Computed values

Formula & Space group & System & experiment & Method & Remark & Result \\
\hline
C2 Co1 Ni1 O6 & R-3, rhombohedral & - & - & vdW-DF-cx & doubtful: it includes the strain energy of another functional's geometry & energy of formation -1.29 eV per atom \\
ordered W0.5Mo0.5Te2 & - & 2D sheet, in-plane εxx = εyy = +1.6% & - & PET-MAD-S 1.6 (machine-learned potential) & - & lowest optical phonon at the zone centre (negative if imaginary) 65.71 cm⁻¹ \\
Br1 Cr1 S1 & Pmmn, orthorhombic & ferromagnetically ordered & Br1 Cr1 S1 (orthorhombic layered van der Waals, Pmmn): saturation moment per atom = 0.9167 μB (single crystal, in a saturating field, magnetization) & DFT-r2SCAN & - & net moment 1.00 μB per atom \\
CdZnO2 & P-4m2 & - & - & DFT-PBE & - & bulk modulus 109 GPa \\
ordered Mg0.5Zn0.5O & P3m1, trigonal & -2.4% [11-20] uniaxial strain & - & DFT-PBE & - & static permittivity 7.7 \\
O4 Sn3 Zn1 & P4mm, tetragonal & at 4.5 GPa & - & rVV10 & - & mean electron mass 0.46 electron masses \\
C2 Ge1 Hf2 Sn1 & P3m1, trigonal & - & - & LAK & doubtful: it includes the strain energy of another functional's geometry & energy of formation 0.14 eV per atom \\
Ba1 O6 Sr1 Ti2 & Imm2, orthorhombic & biaxial ε∥ = +1.2%, (010) plane & - & rigid-ion Morse (force field) & doubtful & volume 12.6 Å³ per atom \\
rhombohedral LaGaO3 & R-3c & +2.4% biaxial strain in the (0001) plane & - & DFT-PBE & - & energy relative to the unstrained cell 14.01 meV/atom; mean in-plane stress, positive in tension 7.696 GPa \\
Ge4 Na2 Ni3 Pd3 & P6/mmm, hexagonal & -1% [0001] uniaxial strain & - & PET-OMat-S (machine-learned potential) & - & volume 16.6 Å³ per atom \\
Al1 N4 P3 & Pmm2, orthorhombic & - & - & PBE+D3(BJ) & - & volume 10.8 Å³ per atom \\
C8 Si7 Zr1 & P3m1, trigonal & - & - & GFN1-xTB (tight binding) & - & hole mass (harmonic mean over directions) 1.264 m_e; elastic constant C11 362.4 GPa; elastic constant C12 114.2 GPa; elastic constant C13 78.75 GPa; elastic constant C33 369.2 GPa \\